r2SCAN run on BeHg6Te7 [#146] (remark: doubtful: the gap is so narrow that the bands may be crossed or inverted) finished: theoretical minimum direct band gap = 0.045 eV
PBEsol run on SrZrO3 [Pnma], +1.2% uniaxial strain along [100] finished: theoretical minimum direct band gap = 3.782 eV
DD-r2SCANH run on C6H4ClNO2 [#1] finished: theoretical minimum direct band gap = 6.198 eV
revPBE0 run on LuI3O9 [#14], on the lattice of EuI3O9 finished: theoretical minimum direct band gap = 5.356 eV
HSE06 run on NaAgZnSnS4 [#82], +1% biaxial strain in the (100) plane finished: theoretical minimum direct band gap = 2.057 eV, energy difference ΔE with respect to the unstrained lattice = 0.635 meV atom⁻¹, average in-plane stress (tensile positive) = 0.440 GPa
HSE06 run on YAgTe2 [#12] finished: theoretical minimum direct band gap = 1.752 eV
PBEsol run on AgCdPS4 [#82] finished: theoretical minimum direct band gap = 2.335 eV
HSE06 run on RbLiGeF6 [#149] finished: theoretical minimum direct band gap = 8.710 eV, median optical transition energy E_med = 18.50 eV
DD-RSH-CAM run on Cs2ZrBr5Cl [I4mm] finished: theoretical minimum direct band gap = 5.615 eV
HSE06 run on Rb3TlNa2Li2Te4 [#42] finished: theoretical minimum direct band gap = 2.755 eV, directionally averaged hole effective mass (harmonic mean) = 0.958 m_e
r2SCAN run on brookite TiO2 finished: theoretical minimum direct band gap = 2.685 eV [measured: band gap = 3.2 eV (brookite, approximate)]
r2SCAN50 run on ordered Al0.5In0.5P0.25As0.25Sb0.5 [#38] finished: theoretical minimum direct band gap = 2.761 eV
SCAN run on Ti6In2O [Fm-3m] finished: theoretical minimum direct band gap = 0.173 eV
AM05 run on ordered Cd0.75Hg0.25S [#160], +3% biaxial strain in the (11-20) plane, other dimensions held finished: theoretical minimum direct band gap = 0.542 eV
HSE06 run on ordered Cd0.25Zn0.75Se0.5Te0.5 [#160] finished: theoretical minimum direct band gap = 1.465 eV
HSE06 run on Si2GeC3 [#8], +1.6% biaxial strain in the (100) plane finished: theoretical minimum direct band gap = 2.603 eV
HISS run on CS2 [Pbcn] finished: theoretical minimum direct band gap = 4.465 eV, directionally averaged hole effective mass (harmonic mean) = 1.336 m_e
r2SCAN50 run on InS [Pnnm], +1% uniaxial strain along [001] finished: theoretical minimum direct band gap = 4.920 eV [measured: unstrained InS (orthorhombic, Pnnm): smallest direct gap = 2.58 eV (single crystal, 10 K, optical absorption)]
DD-r2SCANH run on β-tetrathiafulvalene (C6H4S4), at 1 GPa finished: theoretical minimum direct band gap = 3.337 eV
HSE06+D3 run on C4H4N8O2 [#14] finished: theoretical minimum direct band gap = 3.594 eV, directionally averaged hole effective mass (harmonic mean) = 3.578 m_e
B1WC run on ordered GeSe0.25Te0.75 [#6] (remark: doubtful: the step to a band edge, which was taken from another method's bands, may not hold here) finished: theoretical minimum direct band gap = 0.922 eV
r2SCAN run on BaSiO3 [#19], +2.4% biaxial strain in the (001) plane, other dimensions held finished: theoretical minimum direct band gap = 5.210 eV
r2SCANh run on ordered MgS0.2Se0.2Te0.6 [#160], +2.4% uniaxial strain along [1-100] finished: theoretical minimum direct band gap = 2.693 eV
LDA run on LaH2Cl [#166] finished: theoretical minimum direct band gap = 2.562 eV
r2SCAN run on ordered Cs0.5Rb1.5PdH4 [#81], at 1 GPa finished: theoretical minimum direct band gap = 3.259 eV
HSE06 run on Mg2Cu3SbO6 [#167], -2.4% biaxial strain in the (10-10) plane, other dimensions held finished: theoretical minimum direct band gap = 2.750 eV
r2SCAN+D4 run on C10H10F6IN2P [#12], -0.5% biaxial strain in the (100) plane finished: theoretical minimum direct band gap = 3.833 eV
HSE06 run on ordered Cd0.75Hg0.25Se [#160] finished: theoretical minimum direct band gap = 0.912 eV
TASK run on RuAl2 [Fddd], +1% biaxial strain in the (001) plane finished: theoretical minimum direct band gap = 1.427 eV
HSE06 run on ordered Hf0.5Ti0.5O2 [#113], +1.6% biaxial strain in the (001) plane finished: theoretical minimum direct band gap = 4.076 eV
HSE06 run on chalcopyrite ZnSnAs2, +2.4% uniaxial strain along [110] finished: theoretical minimum direct band gap = 0.570 eV, energy difference ΔE with respect to the unstrained lattice = 4.070 meV atom⁻¹, axial stress under uniaxial loading (tensile positive) = 2.166 GPa [measured: unstrained ZnSnAs2 (I-42d): band gap = 0.7 eV]
HSE06 run on K2NiF4-type Ca2SiO4 [#139], at 16 GPa finished: theoretical minimum direct band gap = 7.000 eV, directionally averaged hole effective mass (harmonic mean) = 0.996 m_e